Calculated properties

Crystal; Symmetry; Case; Method; Remark; Result; measured
Fe2B; I4/mcm; at 4.5 GPa; DFT-PBEsol; -; "lattice constant a 4.961 Å; lattice parameter c 4.127 Å; ρ_calc 8.009 g/cm^3; average nearest-neighbor distance ⟨d_NN⟩ 2.102 Å; minimum first-shell distance around B 2.064 Å; longest B bond length in the first coordination shell 2.121 Å"; "Fe2B (tetragonal I4/mcm) at ambient pressure: a = 5.109, c = 4.249 Å (0 K); Fe2B (tetragonal, I4/mcm) at ambient pressure: density 7.38 g/cm³"
monoclinic Cu₂InBi₂; P2₁/m; -; DFT-r2SCAN; doubtful; density of electronic states g(E) within roughly 0.2 eV on either side of the Fermi level 0.348 states/eV per atom; -